Simulation summary

Compound; Symmetry; Case; expt.; Functional; B0 [GPa]
InAl₂N₃; I-4m2; -; -; PET-OMAD-S (machine-learned potential); 173
B2 LiMg; Pm-3m; -; -; DFT (PBEsol); 27
rock salt zirconium nitride; -; at 10 GPa; ZrN (Fm-3m) at ambient pressure: bulk modulus 216 GPa (single crystal, from measured single-crystal elastic constants); PET-OMAD-S (machine-learned potential); 283
half-Heusler LuPdSb; -; -; -; PET-OMat-S (machine-learned potential); 92
ordered Sc₀.₅Ga₀.₅N; R-3m; -; -; DFT (PBEsol); 219
w-BN; P63mc; at 2.5 GPa; BN (P63mc): bulk modulus 375 GPa (synchrotron powder diffraction in a diamond anvil cell to 66 GPa); DFT (PBEsol); 395
NaMg5; P-62m; -; -; PET-OMAD-S (machine-learned potential); 29
Cs4I3Br; Im-3m; -; -; PET-OMAD-S (machine-learned potential); 13
MgO; Fm-3m; -1.2% biaxial strain in the (111) plane; unstrained MgO (cubic, Fm-3m): bulk modulus 160 GPa; DFT (PBEsol); 171
TiAgAl₂; P-6m2; -; -; PET-MAD-S 1.6 (machine-learned potential); 94
ordered Hf₀.₅Ti₀.₅Ge; P4/mmm; -; -; PET-OMat-S (machine-learned potential); 112
AlIrAgCu; P3m1; -; -; PET-MAD-S 1.6 (machine-learned potential); 147
antifluorite dicalcium silicide; -; -; -; DFT (PBEsol); 39
MoPt₂; Immm; -; -; DFT (PBEsol); 308
AlBN2; R3m; -; -; PET-OMAD-S (machine-learned potential); 249
GaAl₂P₂As; I-4m2; -; -; GFN1-xTB (tight binding); 68
NbSiC2; P3m1; -; -; DFT (PBEsol); 200
ordered Ga₀.₅Al₀.₅N; P4/mmm; uniaxial [110] strain of -0.75%; -; DFT (PBEsol); 252
rock-salt LaP; Fm-3m; at 4 GPa; LaP (Fm-3m) at ambient pressure: bulk modulus 67 GPa; DFT (PBEsol); 93
hexagonal ReB2; P63/mmc; -; bulk modulus 360 GPa (hexagonal ReB2, synchrotron powder XRD in diamond anvil cell); PET-OMAD-S (machine-learned potential); 323
zinc blende gallium antimonide; F-43m; -; bulk modulus 56.35 GPa (zincblende, single crystal, 300 K); DFT (PBEsol); 52
B1 cesium chloride; -; -; CsCl (Pm-3m): bulk modulus 18.2 GPa (isothermal, zero pressure); DFT (PBEsol); 15
RuPtAgGa; F-43m; -; -; r2SCAN meta-GGA; 199
antifluorite magnesium germanide; -; -; bulk modulus 54.6 GPa (single crystal, from measured single-crystal elastic constants); DFT (PBEsol); 53
ordered Si₀.₅Sn₀.₅; R-3m; -; -; DFT (PBEsol); 54
Au₂BiSn; P-6m2; -; -; DFT (PBEsol); 90
TaNbC2; R-3m; -; -; DFT (PBEsol); 332
CrB-type BaPb; Cmcm; -; -; DFT (PBEsol); 28
cubic ruthenium diselenide; -; at 3 GPa; -; PET-OMAD-S (machine-learned potential); 161
SrCu₂Si₂; I4/mmm; -; -; DFT (PBEsol); 95
rock-salt LaS; Fm-3m; -; bulk modulus 83 GPa (fcc); MACE-MPA-0 (machine-learned potential); 81
AlIn3Sb4; P-43m; -; -; PET-OMAD-S (machine-learned potential); 42